Calculated properties

[r²SCAN] Ir3Ge7-type molybdenum antimonide: resistivity ρ at 300 K = 250.0 μΩ·cm [expt.: resistivity 160 μΩ cm (cubic Ir3Ge7-type, 295 K, electrical transport)]
[r2SCAN with spin–orbit coupling] triclinic O₇TaY₃ (space group P-1, #2), p-type conduction: S at carrier concentration 1e+18 cm⁻³ and T = 900 K = 826 μV/K, S at carrier concentration 1e+19 cm⁻³ and T = 900 K = 628 μV/K, S at carrier concentration 1e+20 cm⁻³ and T = 900 K = 430 μV/K, S at carrier concentration 1e+21 cm⁻³ and T = 900 K = 234 μV/K
[r²SCAN] tetragonal ordered Cd₀.₅Zn₀.₅GeP₂ (space group I-4, #82), at a temperature of 600 K: wavenumber below which vibrational modes carry 50% of the heat current = 44 cm^-1, wavenumber below which vibrational modes carry 90% of the heat current = 113 cm^-1
[r2SCAN with spin–orbit coupling] monoclinic Ag₂IF·H₂O (space group P2₁, #4), p-type conduction: S at carrier concentration 1e+18 cm⁻³ and T = 900 K = 692 μV/K, S at carrier concentration 1e+19 cm⁻³ and T = 900 K = 494 μV/K, S at carrier concentration 1e+20 cm⁻³ and T = 900 K = 299 μV/K, S at carrier concentration 1e+21 cm⁻³ and T = 900 K = 126 μV/K
[r²SCAN] trigonal Mg₂Rh₃Sc (space group P-3m1, #164): Tc (μ* = 0.10) = 0.00 K, Tc (μ* = 0.16) = 0.00 K
[r²SCAN] trigonal As₂BaZn₂ (space group P-3m1, #164): mean Ba on-site force constant = 73 N/m, mean Zn on-site force constant = 66 N/m, mean As on-site force constant = 113 N/m
[r2SCAN+U] rhombohedral Ni₂O₆SbY (space group R3, #146), at a temperature of 300 K: wavenumber below which modes carry 50% of the heat in a polycrystal with 100 nm grains = 85 cm^-1, wavenumber below which modes carry 90% of the heat in a polycrystal with 100 nm grains = 179 cm^-1
[r²SCAN] Sr2Ag(BO3)2 (space group C2/m), at 600 K: median mean free path of heat-carrying phonons = 3.9 nm, median heat-carrier speed = 2.4 km/s, median τph (heat carriers) = 1.5 ps
[r2SCAN with spin–orbit coupling] 2H-molybdenum diselenide, CB electrons (remark: The undoped crystal's own electrons and holes change the coefficient by 10 μV/K or more up to 10¹⁸ per cm³ at 900 K, and the second set's often at heavier doping and lower temperature too. Those values hang on the gap, and on giving electrons and holes the same relaxation time. r2SCAN usually makes a gap too narrow. HSE06 gives these bands a gap of 1.37 eV): S at carrier concentration 1e+18 cm⁻³ and T = 900 K = -576 μV/K, S at carrier concentration 1e+19 cm⁻³ and T = 900 K = -554 μV/K, S at carrier concentration 1e+20 cm⁻³ and T = 900 K = -360 μV/K, S at carrier concentration 1e+21 cm⁻³ and T = 900 K = -176 μV/K
[r²SCAN] cubic Rh₆SbSn (space group Fm-3m, #225): superconducting gap Δ = 0.12 meV, relative variation of the superconducting energy gap Δ = 73 %, London penetration depth λL = 62 nm, coherence length in the superconducting state = 380 nm, electronic specific heat coefficient γ including electron-phonon enhancement = 23 mJ/(K² mol of formula units), electronic density of states N(EF) for both spin directions = 0.85 per eV per atom
[r²SCAN] monoclinic AlCuSeTe (space group Cc, #9), at a temperature of 600 K: lattice thermal conductivity along the a axis = 2.9 W/(m K), lattice contribution to the b-axis thermal conductivity = 2.8 W/(m K), κ_lat (c axis) = 3.1 W/(m K)
[r²SCAN] trigonal AgF₆IrZn (space group P-31c, #163): r.m.s. amplitude of thermal vibration of F along the c-axis at T = 298 K = 0.167 Å, F RMS displacement ⊥ c at 298 K = 0.136 Å